{"formula": "CaFePtSi2", "sg": "I-4m2", "xc": "MACE-MPA-0 (machine-learned potential)", "lowest zone-center optical phonon frequency (negative if imaginary) [1/cm]": 138.0}
{"formula": "Cu2AlGaS4", "sg": "I-4", "xc": "PBEsol", "mean atomic volume [Å3/atom]": 18}
{"formula": "BeMn3O6", "sg": "#146", "xc": "PBEsol", "mean atomic volume [Å3/atom]": 9}
{"formula": "Sr3CaN2F2", "sg": "#166", "xc": "HSE06", "K0 [GPa]": 62}
{"formula": "In", "sg": "#139", "case": "-2% uniaxial strain along [001]", "xc": "PBEsol", "D(E) averaged from about 0.2 eV below to about 0.2 eV above EF [states/eV per atom]": 0.443, "mean magnitude of the group velocity on the Fermi surface [10⁵ m/s]": 15.03, "direction-averaged Drude plasma frequency [eV]": 10.76, "bare in-plane plasma frequency ωp,ab [eV]": 10.69, "ωp ∥ c [eV]": 10.89, "direction-averaged ρλ [10⁻¹⁶ Ω m²]": 6.841, "observed": "unstrained In (I4/mmm): plasma energy = 10.9 eV (unrestricted Drude plus two-Lorentz fit)"}
{"formula": "InGa2AlSb4", "sg": "I-4", "case": "+3% uniaxial strain along [110]", "xc": "r2SCAN+SOC", "total energy per atom referenced to zero strain [meV atom⁻¹]": 6.415, "σ_uniaxial (tensile > 0) [GPa]": 2.213}
{"formula": "Ta3InB", "sg": "#221", "case": "on the lattice of Zr3InB", "xc": "HSE06", "D(E) averaged from about 0.2 eV below to about 0.2 eV above EF [states/eV per atom]": 1.091}
{"formula": "PdSe2F", "sg": "C2221", "case": "+3% uniaxial strain along [100]", "xc": "MACE-MPA-0 (machine-learned potential)", "lowest zone-center optical phonon frequency (negative if imaginary) [1/cm]": 40.65}
{"formula": "SiGe2P4", "sg": "#227", "xc": "r2SCAN+rVV10", "calculated VBM–CBM gap [eV]": 0.0}
{"formula": "HfRhNiCu", "sg": "Pmmm", "xc": "PBEsol", "D(E) averaged from about 0.2 eV below to about 0.2 eV above EF [states/eV per atom]": 0.293, "mean magnitude of the group velocity on the Fermi surface [10⁵ m/s]": 2.879}
{"formula": "PbSi3CGe3", "sg": "Amm2", "case": "+0.75% biaxial strain in the (010) plane", "xc": "LDA", "D(E) averaged from about 0.2 eV below to about 0.2 eV above EF [states/eV per atom]": 0.271, "total energy per atom referenced to zero strain [meV atom⁻¹]": 0.497, "average of the two in-plane principal stresses (tension taken as positive) [GPa]": 0.538}
{"formula": "YAlF6", "sg": "#225", "xc": "r2SCAN+rVV10", "electron effective mass m* [m0]": 0.62}
{"formula": "V3B4", "sg": "Immm", "case": "+2% uniaxial strain along [100], other dimensions held", "xc": "PET-OMat-S (machine-learned potential)", "remark": "without LO-TO splitting", "highest-frequency Γ mode without LO–TO splitting [1/cm]": 871}
{"formula": "CdZn3Se4", "sg": "P-4m2", "case": "+1.5% biaxial strain in the (110) plane", "xc": "MS-PBEl", "calculated VBM–CBM gap [eV]": 1.2, "observed": "CdZn3Se4 (alloy, F-43m): band gap = 2.46 eV (film, 15 K, photoluminescence)"}
{"formula": "NaDyS2", "sg": "#166", "case": "-1% biaxial strain in the (11-20) plane", "xc": "PBEsol", "lattice parameter c [Å]": 19.53, "theoretical density [g/cm3]": 4.782, "⟨dNN⟩ [Å]": 2.738, "d_min(Dy–first shell) [Å]": 2.700, "maximum first-shell Dy–neighbour separation r_max [Å]": 2.714, "strain component in the direction normal to (11-20) [%]": 0.523, "observed": "unstrained NaDyS2 (α-NaFeO2 type, R-3m): a = 3.978, c = 19.92 Å (X-ray diffraction)"}
{"formula": "Cd4ZnS4Te", "sg": "#44", "xc": "r2SCANh", "calculated VBM–CBM gap [eV]": 1.4}
{"formula": "Ca3GaO", "sg": "Pm-3m", "case": "+0.8% biaxial strain in the (001) plane", "xc": "r2SCAN+rVV10", "remark": "doubtful: the k-mesh, or the interpolation on it, may be too coarse", "total energy per atom referenced to zero strain [meV atom⁻¹]": 0.706, "average of the two in-plane principal stresses (tension taken as positive) [GPa]": 0.754}
{"formula": "Cu5SnSb", "sg": "#123", "xc": "HSE06", "remark": "doubtful: it relaxed to a cell whose proportions differ from the given one's by over 8%", "calculated VBM–CBM gap [eV]": 0.0}
{"formula": "Cd4SnSe5", "sg": "#139", "case": "+1% uniaxial strain along [110]", "xc": "r2SCAN", "mean atomic volume [Å3/atom]": 24}
{"formula": "Li2YO6I", "sg": "#148", "case": "at 8 GPa", "xc": "M05", "calculated smallest valence-to-conduction band gap at the same k-point [eV]": 6.567}
{"formula": "K2GeCl6", "sg": "#87", "xc": "GW (G₀W₀@PBEsol)", "calculated VBM–CBM gap [eV]": 4.6}
{"formula": "TaNiGa", "sg": "#187", "xc": "MACE-MPA-0 (machine-learned potential)", "K0 [GPa]": 196}
{"formula": "La3Zn2", "sg": "#139", "xc": "optB88-vdW", "calculated VBM–CBM gap [eV]": 0.0}
{"formula": "Mo2RhC", "sg": "#194", "xc": "MACE-MPA-0 (machine-learned potential)", "mean atomic volume [Å3/atom]": 13}